Calculated properties

Be1 Ge1 O4 Pb1 in No. 82
functional: hybrid DFT (HSE06)
computed band-gap energy: 4.67 eV

Ag1 Br2 Cs1 in No. 63
functional: r2SCAN+rVV10
computed band-gap energy: 2.52 eV

O6 Sc1 Sr2 V1 in No. 155
functional: DFT (r2SCAN)
computed band-gap energy: 1.61 eV

Ba13 K2 S14 in No. 87
functional: DFT (r2SCAN)
computed band-gap energy: 2.33 eV

Li2Te in P-43m
functional: hybrid DFT (HSE06)
computed band-gap energy: 2.95 eV

anatase hafnium(IV) oxide
functional: hybrid DFT (HSE06)
computed band-gap energy: 6.13 eV
measured: HfO2 (monoclinic, P21/c): band gap = 5.7 eV

F3 Na1 Ra1 in No. 140
functional: r2SCAN+rVV10
computed band-gap energy: 7.03 eV

Mo1 O12 Rb6 W2 in No. 70
functional: hybrid DFT (HSE06)
computed band-gap energy: 6.05 eV

Ge1 Pt1 S1 in No. 160
functional: DFT (r2SCAN)
computed band-gap energy: 0.12 eV

TlSCN (thallous thiocyanate) in No. 57
functional: hybrid DFT (HSE06)
computed band-gap energy: 2.44 eV

SrTeO3 in R3m
functional: hybrid DFT (HSE06)
computed band-gap energy: 2.73 eV

As1 Be1 Li1 in No. 129
functional: GW (G₀W₀@r2SCAN)
computed band-gap energy: 2.07 eV

C1 O4 Th1 in No. 141
functional: hybrid DFT (HSE06)
computed band-gap energy: 5.84 eV

F1 N1 Sr1 Zn1 in No. 13
functional: DFT (r2SCAN)
computed band-gap energy: 1.97 eV

I4 In2 Zn1 in No. 4
functional: HSE06 with spin-orbit coupling
computed band-gap energy: 2.71 eV

TlIClF in P21/m
functional: rev-vdW-DF2
computed band-gap energy: 2.09 eV

Ag1 Ba1 F1 Se1 in No. 129
functional: hybrid DFT (HSE06)
computed band-gap energy: 2.33 eV

Al2 Mg1 Sb2 Se4 in No. 164
functional: hybrid DFT (HSE06)
computed band-gap energy: 0.95 eV

BaPtSb in P-6m2
functional: DFT (r2SCAN)
computed band-gap energy: 0.00 eV
measured: band gap = 0 eV (a metal, no gap)

CaVO2N in P4mm
functional: DFT (r2SCAN)
computed band-gap energy: 1.33 eV

Na2Al2Sb2O7 in P-3m1
functional: r2SCAN+rVV10
computed band-gap energy: 3.49 eV

I5 In1 Pb2 in No. 156
functional: hybrid DFT (HSE06)
computed band-gap energy: 1.63 eV

Ge1 Li2 N4 W1 in No. 31
functional: DFT (r2SCAN)
computed band-gap energy: 2.80 eV

F8 N1 Sb1 in No. 1
functional: hybrid DFT (HSE06)
computed band-gap energy: 4.48 eV